Computed values

[DFT-LDA] TeAsCl (P3m1): second-order elastic constant C13 = 21.01 GPa, second-order elastic constant C33 = 42.12 GPa, second-order elastic constant C44 = 18.45 GPa, isotropic Poisson ratio (VRH) = 0.250
[HISS] SrSiAs₂ (I4̄2d, tetragonal): computed electronic band gap = 1.77 eV
[HSE] ordered LiAlSe₁.₅Te₀.₅ (C2, monoclinic): computed electronic band gap = 3.54 eV
[r²SCAN] BaMnO2 (Cmcm), on the lattice of BaCuO2: average nearest-neighbor distance ⟨d_NN⟩ = 2.068 Å, average Mn-site bond length (4 nearest neighbors) = 1.959 Å
[r²SCAN+rVV10] RhNi₂Ag₃ (P4/mmm, tetragonal): formation energy = 0.34 eV/atom
[CAM-B3LYP] SnZrI₆ (R3̄, rhombohedral): highest phonon frequency at q = 0 for the cell used in the calculation = 159.3 cm⁻¹
[rev-vdW-DF2] ZrTiPd (P4/nmm), +1.6% biaxial strain in the (001) plane: volume = 18.0 Å^3/atom
[HSE] ordered Al₂STe₁.₅Se₀.₅ (P1, triclinic) (remark: doubtful: it includes the strain energy of another functional's geometry): energy relative to the composition-weighted average of Al₂SSe₂ and Al₂STe₂ in their Imm2 forms = 8.903 meV atom⁻¹
[SevenNet-0 (machine-learned potential)] ordered ZrTa₀.₅Nb₂.₅O₆ (P1, triclinic): Hill-averaged shear modulus G_H = 44.01 GPa, aggregate Young's modulus Y (VRH) = 117.6 GPa, highest phonon frequency at q = 0 for the cell used in the calculation = 625.1 cm⁻¹, energy relative to the composition-weighted average of ZrNb₃O₆ and ZrTa₃O₆ in their R3̄ forms = -5.742 meV atom⁻¹, isotropic Poisson ratio (VRH) = 0.336, v_L (polycrystal) = 5.508 km s⁻¹
[r²SCAN] MnRuP₄ (P2/m, monoclinic), on the lattice of MnRuAs4: mean density of states in a window of roughly ±0.2 eV centred on E_F = 0.337 states/eV per atom, spin polarization P close to the Fermi level = -36.10 %, largest atomic spin magnetic moment = 3.134 μB
[HSE] Ti₆CN₅ (P6̄m2, hexagonal) (remark: doubtful): net magnetic moment μ = 0.29 μB/atom
[DFT-LDA] TaPt₂ (Immm, orthorhombic): volume = 15.4 Å^3/atom [experiment: TaPt2 (Cmcm): volume = 15.90 Å³/atom (diffraction)]
[DFT-LDA] Zr6CuSn (Pm-3): volume = 20.0 Å^3/atom
[r²SCAN] ordered NbNiSi₀.₅Ge₀.₅ (Imma, orthorhombic): computed electronic band gap = 0.00 eV
[DFT-LDA] MnAl₂ (P4/mmm, tetragonal): mean density of states in a window of roughly ±0.4 eV centred on E_F = 0.741 states/eV per atom, spin polarization P close to the Fermi level = 12.36 %, largest atomic spin magnetic moment = 1.014 μB
[DSH] LuOBr (P4/nmm): computed electronic band gap = 6.62 eV
[HSE] RbLiCdF6 (P312): formation energy = -1.80 eV/atom
[GGA-PBEsol] ordered Cs₁.₅Rb₀.₅PdTe₂ (C2, monoclinic) (remark: doubtful): static dielectric constant κ = 10.9
[rVV10] GeClBr (C2/m, monoclinic), at 4 GPa: lowest ω_opt(Γ) (< 0 if imaginary) = 50.73 cm⁻¹
[MACE-MPA-0 (machine-learned potential)] Ni₂Sn (P4/nmm, tetragonal): Hill-averaged shear modulus G_H = 29.22 GPa, aggregate Young's modulus Y (VRH) = 81.57 GPa, second-order elastic constant C11 = 161.8 GPa, second-order elastic constant C12 = 104.9 GPa, second-order elastic constant C13 = 104.9 GPa, second-order elastic constant C33 = 236.7 GPa
[GGA-PBEsol] delafossite ScCuO2 (R-3m), -1.6% uniaxial strain along [1-100]: static dielectric constant κ = 13.4
[MACE-MPA-0 (machine-learned potential)] CuInGeO₄ (I4̄, tetragonal): formation energy = -1.39 eV/atom
[r²SCAN] ordered In₀.₇₅Al₀.₂₅As (P3m1, trigonal) (remark: doubtful): c-axis lattice thermal conductivity at 300 K = 14.94 W m⁻¹ K⁻¹
[HSE] CsNa₂InCl₆ (R3, rhombohedral): computed electronic band gap = 5.05 eV